1. ordered Hg0.25Zn0.75Se0.5Te0.5 (space group R3m): r²SCAN+D3(BJ) cell volume per atom 26.7 Å^3/atom
2. LiRuF6 (space group P312), +1.2% biaxial strain in the (0001) plane: r²SCAN calculated band gap Eg 1.86 eV
3. dicobalt nitride (Co2N) (space group Pnnm): HISS (remark: doubtful: it relaxed to a cell whose proportions differ from the given one's by over 8%; without LO-TO splitting) ω_max(Γ) 635 cm⁻¹
4. ordered Hf0.5Zr0.5B2 (space group Immm): GGA-PBEsol speed of sound (longitudinal, polycrystalline) 8.199 km s⁻¹, polycrystalline transverse sound velocity 5.333 km s⁻¹, Debye temperature from elastic wave velocities 810.8 K
5. BiSbSeTe2 (space group P2/m), -1.5% uniaxial strain along [010]: PET-OMAD-S+D3(BJ) (machine-learned potential) cell volume per atom 28.8 Å^3/atom
6. AlScCO (space group P63mc): PET-MAD-S 1.6 (machine-learned potential) cell volume per atom 11.6 Å^3/atom; vs measured: AlScCO (R-3m): volume = 11.55 Å³/atom (293 K, diffraction)
7. Al4NP2As (space group P-4m2): GGA-PBEsol Debye temperature from elastic wave velocities 511.4 K
8. RuAsSe (space group P21/c), on the lattice of FeAsSe: PET-MAD-S 1.6 (machine-learned potential) lowest optical-branch frequency at the BZ center (negative for an imaginary mode) 121.1 cm⁻¹